Simulation summary

* strontium zinc phosphide (SrZn2P2) (P-3m1, trigonal): HSE06 calculated smallest valence-to-conduction band separation at the same k-point 1.82 eV; vs observed: smallest direct gap = 1.89 eV (powder, diffuse reflectance)
* lanthanum yttrium sulfide (LaY3S6) (P2_1/m, monoclinic): HSE06 calculated smallest valence-to-conduction band separation at the same k-point 1.86 eV, density 4.15 g/cm^3, E_compound − E_competing phases -8 meV per atom
* Na2PS3 (C2/m, monoclinic): HSE06 calculated smallest valence-to-conduction band separation at the same k-point 4.20 eV
* sodium copper sulfide (NaCu3S2) (C2/m, monoclinic): HSE06 calculated smallest valence-to-conduction band separation at the same k-point 1.53 eV
* Mg(HSO4)2 (C2/c, monoclinic): HSE06+D3 calculated smallest valence-to-conduction band separation at the same k-point 8.16 eV, density 2.31 g/cm^3, E_compound − E_competing phases 4 meV per atom
* EuPO3F (P2_1/m, monoclinic): r2SCAN+rVV10 calculated smallest valence-to-conduction band separation at the same k-point 1.28 eV
* 6H-PbI2 (P3m1, trigonal): HSE06 calculated smallest valence-to-conduction band separation at the same k-point 2.94 eV; vs observed: PbI2 (hexagonal, P-3m1): band gap = 2.32 eV (298 K)
* K5ZnAs2Br (P3m1): HSE06 calculated smallest valence-to-conduction band separation at the same k-point 1.53 eV
* zinc manganese telluride (ZnMn3Te4) (I-42m, tetragonal): r2SCAN+rVV10 calculated smallest valence-to-conduction band separation at the same k-point 1.32 eV
* calcium magnesium telluride (CaMgTe2) (P-42_1m, tetragonal): HSE06 calculated smallest valence-to-conduction band separation at the same k-point 2.06 eV
* Ca2BeN2 (I4/mmm): HSE06 calculated smallest valence-to-conduction band separation at the same k-point 2.08 eV
* P2BrCl7 (Cm): r2SCAN+D4 calculated smallest valence-to-conduction band separation at the same k-point 2.85 eV
* chalcopyrite LiInTe2 (I-42d): HSE06 calculated smallest valence-to-conduction band separation at the same k-point 2.31 eV; vs observed: band gap = 1.5 eV (tetragonal, direct)
* rubidium bromide (RbBr3) (Pnma, orthorhombic): HSE06 calculated smallest valence-to-conduction band separation at the same k-point 3.37 eV
* magnesium zinc sulfide (MgZnS2) (Pmc2_1, orthorhombic): HSE06 calculated smallest valence-to-conduction band separation at the same k-point 3.90 eV
* gallium niobium bromide (GaNbBr6) (R-3, rhombohedral): HSE06 calculated smallest valence-to-conduction band separation at the same k-point 0.94 eV